DFT results

With HSE06 hybrid DFT, we obtain for Cd3In3Bi3SeS2 in Cm, #8 an energy of formation of -0.3 eV/atom.
With DFT-LDA, we obtain for yttrium niobium selenide (YNbSe4) in C2/c, #15 a density of states within about 0.4 eV of the Fermi level of 0.147 states/eV per atom.
Calculations on Li2SrSiS4 in I-42m, #121 with r2SCAN meta-GGA yield an energy of formation of -1.6 eV/atom.
With DFT (PBEsol), we obtain for the Hf-Ga compound Hf2Ga in I4/mmm, #139 a bulk modulus of 124 GPa.
Calculations on RbCdIrBrCl5 in P1, #1 with HSE06 hybrid DFT yield a mean distance from Br to its 2 nearest neighbours of 2.620 Å.
With SCAN+rVV10, we obtain for vanadium molybdenum nitride (VMoN2) in P-3m1, #164 a calculated band gap of 0.0 eV.
With rVV10, we obtain for lead selenide in R-3m, #166 a lowest optical phonon at the zone centre (negative if imaginary) of 33.09 cm⁻¹.
Calculations on the Ti-Mo-Cu compound Ti4MoCu3 in P4mm, #99 with DFT (PBEsol) yield a bulk modulus of 151 GPa.
With r2SCAN meta-GGA, we obtain for K2NiF4-type Ba2ZrO4 (at 6 GPa) a lowest optical phonon at the zone centre (negative if imaginary) of 94.90 cm⁻¹, a mean electronic relative permittivity of 4.199, a long-wavelength refractive index (mean over directions) of 2.049 and a birefringence (extraordinary less ordinary index) of 0.040.
Calculations on zirconium molybdenum nickel germanide (ZrMoNi2Ge4) in P4mm, #99 with DFT-LDA yield a net moment of 0.0 μB/atom.
Calculations on V5MoSi2 in P-4m2 with DFT (PBEsol) yield a volume of 13 Å³/atom.
Calculations on epsilon-InSe in P-6m2 (-1% uniaxial strain along [0001]) with M06-HF yield a calculated smallest direct gap of 5.802 eV. When unstrained InSe (P-6m2) is measured, the band gap is 1.31 eV (4 K, near-band-edge photoluminescence peak).
With r2SCAN meta-GGA, we obtain for the W-Ni-Al compound W2NiAl3 in R-3m, #166 (on the lattice of Ta2NiAl3) a density of states within about 0.2 eV of the Fermi level of 0.421 states/eV per atom.
Calculations on Ti2SnN in R-3m with LAK yield a density of states within about 0.2 eV of the Fermi level of 0.758 states/eV per atom and a mean Fermi velocity of 3.743 10⁵ m/s.
With PET-MAD-S 1.6 (machine-learned potential), we obtain for calcium palladium zinc germanide (CaPdZnGe) in R3m, #160 an elastic constant C44 of 19.06 GPa, a Poisson's ratio (Hill average) of 0.332, a longitudinal speed of sound in a polycrystal of 4.177 km/s, a transverse speed of sound in a polycrystal of 2.096 km/s and an elastic Debye temperature of 255.4 K.
With DFT (PBEsol), we obtain for the Hf-Ti-Cu compound HfTiCu in I4mm, #107 a resistivity times mean free path, ρλ (mean over directions) of 16.98 10⁻¹⁶ Ω m², a resistivity times mean free path, ρλ (in the basal plane) of 15.05 10⁻¹⁶ Ω m², a resistivity times mean free path, ρλ (along c) of 22.83 10⁻¹⁶ Ω m², a Poisson's ratio (Hill average) of 0.305, a longitudinal speed of sound in a polycrystal of 4.665 km/s and a transverse speed of sound in a polycrystal of 2.472 km/s.
With r2SCAN meta-GGA, we obtain for strontium scandium indium oxide (Sr2ScIn3O8) in Cm, #8 a volume of 13 Å³/atom.
With PET-OMAD-S (machine-learned potential), we obtain for ordered In0.5Ga0.5P0.75Sb0.25 in R3m, #160 a shear modulus (Hill average) of 31.16 GPa, a Young's modulus (Hill average) of 80.12 GPa, an elastic constant C11 of 107.9 GPa, an elastic constant C12 of 40.37 GPa, an elastic constant C13 of 35.39 GPa and an elastic constant C33 of 122.7 GPa.
Calculations on the Ba-Ni-Ag compound BaNi3Ag2 in P6/mmm, #191 (on the lattice of BaPt3Ag2) with SCAN yield a net moment of 0.3 μB/atom.
With PET-MAD-S 1.6 (machine-learned potential), we obtain for ordered Hg0.2Cd0.8S0.2Te0.8 in R3m, #160 a lowest optical phonon at the zone centre (negative if imaginary) of 15.89 cm⁻¹.
With HSE06 hybrid DFT, we obtain for yttrium scandium aluminum nitride (YSc2AlN4) in R-3m, #166 (at 6 GPa) a lattice constant a of 3.151 Å, a lattice constant c of 30.73 Å, a density of 4.937 g/cm³, a mean distance to the nearest neighbour of 2.202 Å, a shortest distance from Al to its first shell of neighbours of 2.130 Å and a longest distance from Al to its first shell of neighbours of 2.130 Å.
Calculations on NaMgBN2 in I-4m2 (-1.5% uniaxial strain along [001]) with DFT (PBEsol) yield a lowest optical phonon at the zone centre (negative if imaginary) of 167.1 cm⁻¹, a mean electronic relative permittivity of 3.107, a long-wavelength refractive index (mean over directions) of 1.762 and a birefringence (extraordinary less ordinary index) of 0.228.
Calculations on the Hf-Mn-Au compound HfMnAu4 in P4/mmm, #123 with MACE-MPA-0 (machine-learned potential) yield an energy of formation of -0.3 eV/atom.
Calculations on La2SbTe in R-3m with DFT (PBEsol) yield an elastic Debye temperature of 221.8 K.